First-principles data

According to r2SCAN, In2VAsO8 (Amm2) (remark: doubtful) has an orientationally averaged effective hole mass (harmonic average) of 2.095 m_0.

At the BLYP level, WRuAl2 (Cmcm) shows a density of states N(E) averaged over approximately EF ± 0.2 eV of 0.800 states/eV per atom.

At the r2SCAN+rVV10 level, rhombohedral MnCr3Hf2 (R-3m) (+2.4% [11-20] uniaxial strain) shows a density of states N(E) averaged over approximately EF ± 0.2 eV of 0.578 states/eV per atom, an E(ε) − E(0) of 5.402 meV/atom and a tension-positive uniaxial stress of 5.069 GPa.

According to PBEsol, trigonal W2GaAlLu2O12 (P-3) has a total (electronic + ionic) dielectric constant of 15.5.

According to PBEsol, Ga2SbAs (Cm) has a V/N of 25.7 Å3/atom.

According to WC, trigonal AuMgBa2 (P3m1) has a V/N of 39.2 Å3/atom.

According to BEEF-vdW, tetragonal AuB (I4/mmm) has a V/N of 14.9 Å3/atom.

At the HSE06 level, SiO2 (C2221) shows a computed Eg^dir of 7.520 eV. In experiments on SiO2 (P42/mnm), the optical gap is 8.75 eV (single crystal, 290 K, optical absorption threshold).